compound; space group; system; method; computed band gap [eV]; measured
ordered Cs0.25Rb0.75Cl; Pm-3m; -; PBEsol; 4.67; -
half-Heusler TaFeSb; F-43m; (110) surface, 10.4 Å film; r2SCAN; 0.00; bulk TaFeSb (F-43m): band gap 0.53 eV (room-temperature FTIR reflectance)